DFT results

Ge1 O6 Pb1 Si1 [P2], fixed SnGeSiO<sub>6</sub> cell by optB88-vdW => calculated smallest direct gap 1.569 eV
copper cobaltite (CuCo<sub>2</sub>O<sub>4</sub>) [Fd-3m] by DFT (PBE) => density 6.080 g/cm³, mean distance to the nearest neighbour 1.925 Å, lattice constant a 8.124 Å, mean distance from the Co site to its 6 nearest neighbours 1.917 Å [measured: a = 8.04 Å (spinel)]
Al2 Cu1 Ir1 [P4/mmm] by DFT (PBEsol) => elastic constant C13 152.6 GPa, elastic constant C33 219.5 GPa, elastic constant C44 118.7 GPa, Poisson's ratio (Hill average) 0.302, longitudinal speed of sound in a polycrystal 5.455 km/s, transverse speed of sound in a polycrystal 2.906 km/s
greenockite (cadmium monosulfide), shear strain of +4.5% between the [11-20] and [0001] directions by DFT-LDA => lowest optical phonon at the zone centre (negative if imaginary) 42.00 cm⁻¹
bismuth oxyselenide (Bi<sub>2</sub>O<sub>2</sub>Se) [I4/mmm], uniaxially strained by -4.5% along [001] by DFT (PBEsol) => mean transverse strain 1.016 %
MnSnO3 [R3c] by DFT-LDA (remark: not the ground state; doubtful) => density of states within about 0.4 eV of the Fermi level 0.121 states/eV per atom, spin polarisation near the Fermi level 70.72 %
Al4 Ni3 Pt1 [P4/mmm] by DFT (r2SCAN) => volume 12.4 Å³ per atom
LiAgClBr [P4/mmm] by MACE-MPA-0 (machine-learned potential) (remark: without LO-TO splitting) => highest zone-center phonon frequency 142 cm⁻¹
3C-carborundum by DFT (PBE) => calculated smallest direct gap 4.527 eV [measured: smallest direct gap 6.0 eV (3C, 298 K)]
Ge4 Se3 Te1 [R3m], pressurized to 8 GPa by DFT (PBEsol) => volume 20.4 Å³ per atom
S1 Se1 Sn1, 2D form, -1.6% equibiaxial in-plane strain by DFT (PBE) => lowest optical phonon at the zone centre (negative if imaginary) 128.4 cm⁻¹
trilithium bismuthide (Li<sub>3</sub>Bi) [P6<sub>3</sub>/mmc], uniaxially strained by -1.6% along [0001] by GLLB-SC => hole mass (harmonic mean over directions) 0.305 m_e
AgNbO3 [Cmcm], -1% uniaxial strain along [001] by PET-OMAD-S (machine-learned potential) => volume 11.9 Å³ per atom [measured: unstrained AgNbO3 (Pbcm): volume 12.15 Å³/atom (292 K, diffraction)]
2H-copper(I) gallium oxide [P6<sub>3</sub>/mmc] by DFT (PBE) => volume 11.4 Å³ per atom [measured: CuGaO2 (R-3m): volume 11.32 Å³/atom (diffraction)]
Ge3 Si1 Ti2 [C222<sub>1</sub>] by DFT (PBE) => density of states within about 0.4 eV of the Fermi level 0.373 states/eV per atom, energy relative to the C2 order -6.046 meV/atom
Co1 Hf4 Ir3 Sb4 [P-43m], uniaxially strained by -3% along [111] by MACE-MPA-0 (machine-learned potential) => volume 20.3 Å³ per atom
lead zirconate titanate 50/50 (Pb<sub>2</sub>ZrTiO<sub>6</sub>) [Pmm2], pressurized to 10 GPa by DFT (r2SCAN) => calculated band gap 2.69 eV
Fe2 Ge1 Si1 [P2<sub>1</sub>] by DFT (r2SCAN) => density of states within about 0.2 eV of the Fermi level 0.775 states/eV per atom, spin polarisation near the Fermi level -51.09 %, largest spin moment on one atom 1.526 μB
L12 Fe<sub>3</sub>Ge by DFT (PBE) => density 8.287 g/cm³, mean distance to the nearest neighbour 2.572 Å, lattice constant a 3.637 Å, mean distance from the Ge site to its 12 nearest neighbours 2.572 Å [measured: a = 3.66 Å (cubic L1_2 (ε1))]
Al2 F9 Fe1 [P-3m1] by PET-OMat-S (machine-learned potential) => volume 13.0 Å³ per atom
H1 I1 Na1 Rb1 [P4mm], uniaxially strained by -1% along [001] by DFT (PBE) => lattice constant a 4.349 Å, lattice constant c 7.382 Å, density 2.811 g/cm³, mean distance to the nearest neighbour 2.682 Å, shortest distance from H to its first shell of neighbours 2.191 Å, longest distance from H to its first shell of neighbours 2.191 Å
zinc-blende cadmium monoxide by WC => volume 16.3 Å³ per atom [measured: CdO (Fm-3m): volume 12.95 Å³/atom (diffraction)]
Al2 Co1 [P-3m1] by SevenNet-0 (machine-learned potential) => shear modulus (Hill average) 29.56 GPa, Young's modulus (Hill average) 83.90 GPa, elastic constant C11 213.3 GPa, elastic constant C12 151.9 GPa, elastic constant C13 142.5 GPa, elastic constant C33 262.8 GPa
S4 Se4 Ti1 V3 [P-6m2] by r2SCAN+rVV10 => net magnetic moment 0.23 μB per atom
InGaP2 [P3m1] by DFT (PBE) => formation energy -0.28 eV per atom
Se7 Te1 W4 [Pm], +0.8% equibiaxial strain in (001) by r2SCAN+D3(BJ) => lattice constant a 5.804 Å, lattice constant b 3.354 Å, lattice constant c 13.22 Å, density 9.133 g/cm³, mean distance to the nearest neighbour 2.551 Å, shortest distance from Te to its first shell of neighbours 2.707 Å
C2 Si1 Ti1 [P3m1] by DFT (r2SCAN) => volume 11.7 Å³ per atom
Ag1 Cu1 In1 [P3m1] by optB88-vdW => density of states within about 0.2 eV of the Fermi level 0.278 states/eV per atom, mean Fermi velocity 10.73 10⁵ m/s
Ga2 In2 P3 Sb1 [P3m1] by DFT (PBE) => calculated band gap 0.00 eV
Zn8S5Se3 [P3m1], +2% biaxial strain in the (0001) plane by PET-OMat-S+D3(BJ) (machine-learned potential) => volume 21.2 Å³ per atom
NiAg3 [P4/mmm], -0.5% uniaxial strain along [110] by DFT (PBEsol) => lowest optical phonon at the zone centre (negative if imaginary) 93.32 cm⁻¹
titanium(IV) oxide-B, uniaxially strained by +2.4% along [010] by DFT (PBE) (remark: doubtful) => mean electron effective mass 2.34 electron masses [measured: unstrained TiO2 (anatase, I41/amd): electron mass 1 m_e (approximate)]